DFT results

Zr2WAl2 [P4/mbm], on the lattice of Zr2WSi2; PBEsol; DOS near E_F (about ±0.2 eV): 0.691 states/eV per atom
NbMo [Imm2]; LDA; formation enthalpy: -0.11 eV atom⁻¹
C₁₈H₈S₄ [P2₁/c]; r2SCAN+D3(BJ); mean atomic volume: 11.6 Å³/atom; vs lab value: volume 12.03 Å³/atom (296 K, diffraction)
WInO₄ [P3̄m1], -3% biaxial strain parallel to (101̄0); PBEsol; mean atomic volume: 17.5 Å³/atom